crystal & space group & case & theory & remark & result & expt. \\
\hline
HfTiO4 & P2/c & - & DFT (PBEsol) & - & theoretical E_g (direct) 2.892 eV & - \\
CuAgGeS2Te & Cm & +3% biaxial strain in the (010) plane & hybrid DFT (HSE06) & - & theoretical E_g (direct) 1.101 eV & - \\
NaAlSe2 & C2 & -1.2% uniaxial strain along [010] & hybrid DFT (HSE06) & - & theoretical E_g (direct) 3.786 eV & - \\
CdAlAsSe & R3m & -1% biaxial strain in the (0001) plane & B3PW91 & - & theoretical E_g (direct) 2.273 eV & - \\
rhombohedral KNbO3 & - & -0.75% uniaxial strain along [1-100] & hybrid DFT (HSE06) & - & theoretical E_g (direct) 4.397 eV & - \\
NaIn2I3 & Immm & -4.5% biaxial strain in the (010) plane, other dimensions held & LDA (VWN) & - & theoretical E_g (direct) 1.651 eV & - \\
ordered Cd0.25Hg0.5Mg0.25Te & I-4 & - & hybrid DFT (HSE06) & - & theoretical E_g (direct) 1.153 eV; hole effective mass (harmonic mean over directions) 0.198 m₀ & - \\
ScHOSe & P2_1/m & - & TASK & - & theoretical E_g (direct) 2.668 eV & - \\
YHBr2 & P6_3/mmc & - & DFT-LDA & - & theoretical E_g (direct) 3.349 eV & - \\
Janus SnSSe & P3m1 & - & DFT-LDA & - & theoretical E_g (direct) 1.096 eV & - \\
MgLu2HfO6 & R-3 & - & DFT (r2SCAN) & - & theoretical E_g (direct) 4.966 eV & - \\
ordered Mg0.2Cd0.8Te & I-4m2 & -1% biaxial strain in the (001) plane & optB88-vdW & - & theoretical E_g (direct) 0.825 eV & - \\
SnNb2O6 & C2/c & -3% biaxial strain in the (001) plane & DFT (r2SCAN) & - & theoretical E_g (direct) 1.900 eV & - \\
ordered Mg0.5Zn0.25Cd0.25Se & Cm & +3% biaxial strain in the (010) plane & HISS & - & theoretical E_g (direct) 2.653 eV & - \\
Ba2CaO3 & C2/c & +1.2% shear strain between [001] and [010] & DFT (PBEsol) & - & theoretical E_g (direct) 3.159 eV & - \\
Sn6SiO8 & F-43m & +1.12% shear strain between [110] and [001] & MS-PBEl & - & theoretical E_g (direct) 2.022 eV & - \\
ordered ZnSn0.5Si0.5O3 & R3 & - & RS-DDH & - & theoretical E_g (direct) 4.763 eV & - \\
As2SSe2 & R-3m & - & HSE06+D3(BJ) & - & theoretical E_g (direct) 0.744 eV & - \\
NaGeH3 & R3m & - & hybrid DFT (HSE06) & - & theoretical E_g (direct) 3.261 eV & - \\
CdAs2 & I4_122 & -3% biaxial strain in the (110) plane & hybrid DFT (HSE06) & - & theoretical E_g (direct) 1.626 eV; E_strain 16.05 meV/atom; ⟨σ_∥⟩ (tension positive) -3.543 GPa & - \\
stannite Cu2CdSnTe4 & - & - & hybrid DFT (HSE06) & - & theoretical E_g (direct) 0.663 eV & - \\
Sn2TeSe4S2 & C2 & - & hybrid DFT (HSE06) & - & theoretical E_g (direct) 1.726 eV & - \\
PbBi2TiO6 & R3 & - & DFT (r2SCAN) & - & theoretical E_g (direct) 2.755 eV & - \\
Be3P2 & P6_3/mmc & - & hybrid DFT (HSE06) & - & theoretical E_g (direct) 2.747 eV & - \\
AgCuSc2Se4 & I-42m & - & GW (G0W0@HSE06) & - & theoretical E_g (direct) 2.604 eV & - \\
GaAl4P5 & I-4m2 & - & TASK & - & theoretical E_g (direct) 2.548 eV & - \\
GeSi5 & Imm2 & - & sX-LDA & - & theoretical E_g (direct) 1.293 eV & - \\
ordered Mg0.5Zn0.5O & P-6m2 & at 4.5 GPa & DFT-LDA & - & theoretical E_g (direct) 1.997 eV & Mg0.5Zn0.5O (alloy, P63mc): band gap 4.5 eV (film) \\
ordered NaLi2P0.5Sb0.5 & Pmm2 & - & PBEsol+D4 & doubtful: it relaxed to a cell whose proportions differ from the given one's by over 8% & theoretical E_g (direct) 0.587 eV & - \\
ordered Cd0.5Hg0.5Te & Pmn2_1 & at 1 GPa & HISS & - & theoretical E_g (direct) 1.075 eV & - \\
Cs2TeBr6 & I4/mmm & - & B3PW91 & - & theoretical E_g (direct) 3.413 eV & - \\
Cd2YBiO6 & R3 & - & hybrid DFT (HSE06) & - & theoretical E_g (direct) 2.575 eV & - \\